- B11 TiAg (space group P4/nmm), +0.8% uniaxial strain along [110]: EAM (force field) V/N 18 Å³/atom; vs experiment: unstrained TiAg (P4/mmm): volume 17.17 Å³/atom (diffraction)
- C₁₄H₈Hg₂I₄S₆ (space group P1̄): HSE06+D3 (remark: doubtful: the cell may not be fully relaxed) V/N 19 Å³/atom; vs experiment: volume 17.91 Å³/atom (100 K, diffraction)
- In₂B₂As₃Sb (space group Fmm2): OFR2 V/N 21 Å³/atom
- MgScAu₄Zn₂ (space group R3̄m), R3̄m configuration, 100% heteroatomic pairs: GGA-PBEsol V/N 17 Å³/atom